Computed values

crystal  space group  case  functional  remark  V/N [Å3/atom]  experimental value
ZrTiAs  I4/mmm  at 5 GPa  HSE  -  16.9  -
Ni1 Si2 Zr1  P4mm, No. 99  -  PET-OMat-S (machine-learned potential)  -  15.2  -
Ba2 Ge1 S4  Ama2, No. 40  -  GGA-PBEsol  -  28.0  Ba2 Ge1 S4 (Pnma): volume = 26.92 Å³/atom (diffraction)
C1 Se2 W2  R-3m, No. 166  -  r2SCAN+D3(BJ)+SOC  -  16.9  -
ZrO2  P42/nmc  -  vdW-DF2  -  12.2  volume = 11.16 Å³/atom (diffraction)
In1 N5 Sc3 Y1  R3m, No. 160  -  PET-OMAD-S (machine-learned potential)  -  12.0  -
L21 YCu<sub>2</sub>In  -  -  LDA+SOC  -  16.9  volume = 17.98 Å³/atom (diffraction)
Ag1 Cd1 Cl3  C2/m, No. 12  -  PBEsol+D3(BJ)  -  22.7  -
HfW2N  Cmmm  -  GGA-PBEsol  -  14.4  -
Hf1 N4 Ti2 V1  I4/mmm, No. 139  -  GGA-PBEsol  not the ground state; doubtful  9.7  -
Ga1 S1  C2/m, No. 12  -  LDA  -  20.7  Ga1 S1 (P63/mmc): volume = 21.57 Å³/atom (diffraction)
Li2NaTaS4  P-42m  +4.5% biaxial strain in the (001) plane  LDA  -  31.9  -
Bi2 I1 La1 O4  P4/mmm, No. 123  -  LDA  -  18.5  volume = 19.32 Å³/atom (diffraction)
As1 Ga1 In1 N1  Pm, No. 6  -  SevenNet-l3i5 (machine-learned potential)  -  19.4  -
LuAl2Si2  P-3m1  -1.6% biaxial strain in the (0001) plane  r2SCAN+SOC  -  18.8  -
Hf2TiSe3Te3  P3m1  +4.5% uniaxial strain along [11-20]  r2SCAN+D3(BJ)  -  27.6  -
Ag3 La2 Pt4 Zn1  C222, No. 21  -1% biaxial strain in the (100) plane  SevenNet-l3i5 (machine-learned potential)  -  20.6  -
Mo1 N2  P-6m2, No. 187  -  OFR2  -  9.5  -
As1 Ga1 P4 Sb4  Imm2, No. 44  -  GGA-PBEsol  -  25.9  -
Bi1 Cu1 Sn1  F-43m, No. 216  at 1.5 GPa  GAM  -  25.5  -
La1 Ni1 Sr2  P4mm, No. 99  -  r²SCAN  -  35.5  -
Se2 Zr1  R3m, No. 160  -  GFN1-xTB (tight binding)  doubtful: it relaxed to a cell whose proportions differ from the given one's by over 8%  23.8  -
Hf2 S3  R-3m, No. 166  -  r2SCAN+rVV10+SOC  -  20.1  -
Co1 Si2  P4/mmm, No. 123  -  r²SCAN  -  12.4  Co1 Si2 (Fm-3m): volume = 12.87 Å³/atom (diffraction)